Calculated properties

Within r2SCAN, Ti6Bi2N [P-3m1, trigonal] is found to have an a of 5.973 Å, a c-axis length of 4.879 Å, a crystal density of 7.923 g cm⁻³, a mean distance to the closest neighbouring atom of 2.281 Å and a minimum distance between any two atoms of 2.079 Å.
Within r2SCAN+D3(BJ), a substitutional antimony impurity at the bismuth site (Sb(Bi)) in tetradymite-type Bi2Te2Se (1 in 14) is found to have an a of 4.297 Å, a c-axis length of 30.97 Å, a ⟨d⟩ from the doped site to its 6 NNs of 3.030 Å and a per-atom volume change ΔV/V_0 of -0.368 %.
Within PBEsol, La4HfAs5 [I4, tetragonal] is found to have an a of 9.381 Å and a c-axis length of 5.970 Å.
A freestanding sheet of Ta2Te3 was studied in r2SCAN, where its a equals 3.571 Å, its unit-cell parameter b equals 10.34 Å and its vertical distance between the top and bottom atoms equals 4.093 Å.
SrZnSi [P63/mmc, hexagonal] was studied in r2SCAN, where its a equals 4.271 Å and its c-axis length equals 9.052 Å. In experiments on it, a = 4.3, c = 9.02 Å (Ni2In type, X-ray diffraction).
Within r2SCAN, La2NiN2 [I4/mmm, tetragonal] is found to have an a of 3.761 Å and a c-axis length of 12.04 Å.
BaMg2Ge2 [I4/mmm] was studied in r2SCAN, where its a equals 4.664 Å, its c-axis length equals 11.38 Å, its crystal density equals 4.445 g cm⁻³, its mean distance to the closest neighbouring atom equals 2.881 Å and its minimum distance between any two atoms equals 2.640 Å. In experiments on BaMg2Ge2 (I4/mmm), a = 4.67, c = 11.33 Å (diffraction).
Sb substituting for Al in PdAl2 [Fm-3m] (1 in 32) was studied in r2SCAN, where its a equals 5.921 Å, its ⟨d⟩ from the doped site to its 4 NNs equals 2.636 Å and its per-atom volume change ΔV/V_0 equals 0.954 %.
Ti substituting for Zr (12-fold site) in Zr3Ni4Si4 [Immm] (1 in 9) was studied in r2SCAN, where its a equals 3.834 Å, its unit-cell parameter b equals 6.368 Å, its c-axis length equals 12.62 Å, its ⟨d⟩ from the doped site to its 12 NNs equals 2.748 Å and its per-atom volume change ΔV/V_0 equals -1.094 %.
Within r2SCAN, a substitutional phosphorus impurity at the tellurium site (P(Te)) (next to 3 Cr and 1 Mn) in Cr3Mn3Te8 [R-3m, rhombohedral] (1 in 16) is found to have an a of 8.091 Å, a c-axis length of 19.87 Å, a ⟨d⟩ from the doped site to its 4 NNs of 2.478 Å and a per-atom volume change ΔV/V_0 of -2.985 %.
Na substituting for Rb in RbH2SeI [Pmma] (1 in 8) was studied in HSE06, where its a equals 10.04 Å, its unit-cell parameter b equals 5.128 Å, its c-axis length equals 6.715 Å, its ⟨d⟩ from the doped site to its 10 NNs equals 3.648 Å and its per-atom volume change ΔV/V_0 equals -2.673 %.
Within rev-vdW-DF2, a substitutional gallium impurity at the tellurium site (Ga(Te)) (site 1 of 3) in alpha-diarsenic tritelluride [C2/m, monoclinic] (1 in 18) is found to have an a of 13.34 Å, a unit-cell parameter b of 4.112 Å, a c-axis length of 10.30 Å, a ⟨d⟩ from the doped site to its 3 NNs of 2.664 Å and a per-atom volume change ΔV/V_0 of -3.697 %.
Within HSE06+D3, ZrSn3S7Se [Pm, monoclinic] is found to have an a of 8.789 Å, a unit-cell parameter b of 3.663 Å, a c-axis length of 8.896 Å, a crystal density of 4.356 g cm⁻³, a mean distance to the closest neighbouring atom of 2.556 Å and a conventional unit-cell parameter β of 92.25 degrees.
Within r2SCAN, ordered Mg0.4Zn0.6S0.8Te0.2 [Cm, monoclinic] is found to have an a of 6.885 Å, a unit-cell parameter b of 3.975 Å and a c-axis length of 16.67 Å.
ZnN6 [P1, triclinic] was studied in r2SCAN, where its a equals 5.634 Å, its unit-cell parameter b equals 6.168 Å and its c-axis length equals 7.183 Å.
Within r2SCAN, Sn2Si4C3Ge3 [Pm, monoclinic] is found to have an a of 6.665 Å, a unit-cell parameter b of 3.238 Å and a c-axis length of 9.282 Å.